DFT results

Crystal & Space group & System & experiment & Theory & Remark & Result \\
\hline
Nb₂MoZrHfN₅ & Imm2 & - & - & PBE & - & density of states within about 0.2 eV of the Fermi level 0.369 states/eV per atom \\
Al₂CoNb & P4/mmm & spins ferromagnetic & - & PBEsol & - & density of states within about 0.4 eV of the Fermi level 0.788 states/eV per atom; spin polarisation near the Fermi level -12.53 %; largest spin moment on one atom 0.417 μB \\
AlGa₂As₃ & I4̄m2 & - & - & PBE & without LO-TO splitting & highest zone-center phonon 363 cm-1 \\
TiHfPb₂O₆ & P4/mmm & at 1.5 GPa & - & PBEsol & - & change in volume -0.795 % \\
MnRuLa₂O₆ & Fm3̄m & - & - & CHGNet 0.3.0 (machine-learned potential) & - & volume 12.9 Å³/atom \\
TiHfY₂O₇ & Cm & - & - & PBEsol & - & calculated band gap 4.22 eV \\
ZnHg₂CdS₄ & Amm2 & +4.5% biaxial strain in the (100) plane, other dimensions held & - & PET-OMAD-S+D3(BJ) (machine-learned potential) & - & energy relative to the unstrained cell 40.27 meV/atom; mean in-plane stress, positive in tension 5.726 GPa \\
rutile-type zirconium oxide & - & - & ZrO2 (P21/c): formation enthalpy -1101 kJ/mol (at 298.15 K) & PBEsol & - & formation energy -3.49 eV/atom \\
macedonite (lead titanium oxide) & - & - & - & HSE06 & - & calculated band gap 2.89 eV \\
vanadium(IV) sulfide & Pnnm & - & - & LDA & doubtful: it includes the strain energy of another functional's geometry & formation energy -0.99 eV/atom \\
W₄S₅Se₃ & Pm & Pm order with 40% unlike pairs & - & MACE-MPA-0+D3(BJ) (machine-learned potential) & - & formation energy -0.80 eV/atom \\
Hf₃LaPbLiO₉ & P3m1 & - & - & HSE06@PBE & - & calculated smallest direct gap 6.070 eV \\
Hf₅C₂N₃ & R3̄m & - & - & rVV10 & doubtful: it includes the strain energy of another functional's geometry & formation energy -1.49 eV/atom \\
hexagonal tungsten monocarbide & - & at 8 GPa & WC (P-6m2) at ambient pressure: volume 10.32 Å³/atom (diffraction) & PET-MAD-S 1.6 (machine-learned potential) & - & volume 10.3 Å³/atom \\
SnMn₃O & P4̄m2 & - & - & PBE+U & - & density of states within about 0.4 eV of the Fermi level 0.212 states/eV per atom; largest spin moment on one atom 4.305 μB \\
WRu3O8 & Cmmm & - & - & r²SCAN & - & calculated band gap 0.00 eV \\
Ge₂Sn₂S₃Te & Pmmm & - & - & PET-OMat-S (machine-learned potential) & - & lowest optical phonon at the zone centre (negative if imaginary) -162.6 cm⁻¹ \\
wurtzite gallium(III) arsenide & - & - & GaAs (F-43m): shear modulus 46.6 GPa, Young's modulus 116 GPa & CHGNet 0.3.0 (machine-learned potential) & - & shear modulus (Hill average) 5.30 GPa; Young's modulus (Hill average) 14.87 GPa; elastic constant C11 41.18 GPa; elastic constant C12 12.57 GPa; elastic constant C13 18.87 GPa; elastic constant C33 53.26 GPa \\
TiSiC2 & Cm & at 1.5 GPa & - & r²SCAN & - & hole mass (harmonic mean over directions) 0.857 m_e \\
Pb₃La & Pm3̄m & - & - & CHGNet 0.3.0 (machine-learned potential) & - & shear modulus (Hill average) 10.88 GPa; Young's modulus (Hill average) 30.18 GPa; elastic constant C11 53.48 GPa; elastic constant C12 40.29 GPa; elastic constant C44 15.21 GPa; Poisson's ratio (Hill average) 0.387 \\
boron antimonide & - & 2D sheet & - & r2SCAN+D3(BJ) & - & mean in-plane Young's modulus of the sheet 93.18 N/m \\
AlGa₂In₃N₆ & P3m1 & - & - & GFN1-xTB (tight binding) & - & shear modulus (Hill average) 36.62 GPa; Young's modulus (Hill average) 96.24 GPa; elastic constant C11 136.0 GPa; elastic constant C12 59.92 GPa; elastic constant C13 55.38 GPa; elastic constant C33 164.5 GPa \\
OsPtLi₂O₆ & R3̄ & - & - & MACE-MPA-0 (machine-learned potential) & - & shear modulus (Hill average) 69.43 GPa; Young's modulus (Hill average) 178.3 GPa; elastic constant C11 233.3 GPa; elastic constant C12 86.41 GPa; elastic constant C13 102.0 GPa; elastic constant C33 194.3 GPa \\
CdB2HfO6 & R-3 & +2.4% biaxial strain in the (0001) plane, other dimensions held & - & PBEsol & - & mean distance to the nearest neighbour 1.563 Å; shortest distance from Cd to its first shell of neighbours 2.392 Å; longest distance from Cd to its first shell of neighbours 2.392 Å \\
tantalum(IV) selenide & - & 2D sheet, +1% uniaxial strain in its plane, at right angles to a shortest lattice vector & - & WC & - & work function 5.44 eV \\
CdZn9 & Amm2 & - & - & r²SCAN & - & longest distance from Cd to its first shell of neighbours 2.982 Å \\
Mo₄STe₇ & P3m1 & -2.4% biaxial strain in the (0001) plane & - & rev-vdW-DF2 & - & volume 23.4 Å³/atom \\
LiNaS₂ & P6₃/mmc & - & - & WC & - & electron effective mass 0.37 m_e \\
tungsten monophosphide & F4̄3m & at 10 GPa & - & AM05 & - & density of states within about 0.2 eV of the Fermi level 1.304 states/eV per atom; enthalpy relative to the WC type structure 1490 meV/atom \\
Hf2ZrGeO8 & Pmm2 & - & - & PBE & doubtful: it includes the strain energy of another functional's geometry & formation energy -2.88 eV/atom \\
AuYNa₂Cl₆ & Fm3̄m & - & - & PBE & - & lattice constant a 10.64 Å; density 3.005 g/cm³; mean distance to the nearest neighbour 2.854 Å; shortest distance from Cl to its first shell of neighbours 2.616 Å; longest distance from Cl to its first shell of neighbours 2.703 Å \\
AlB₂N₂As & Cm & - & - & PBEsol & - & electron effective mass 0.47 m_e \\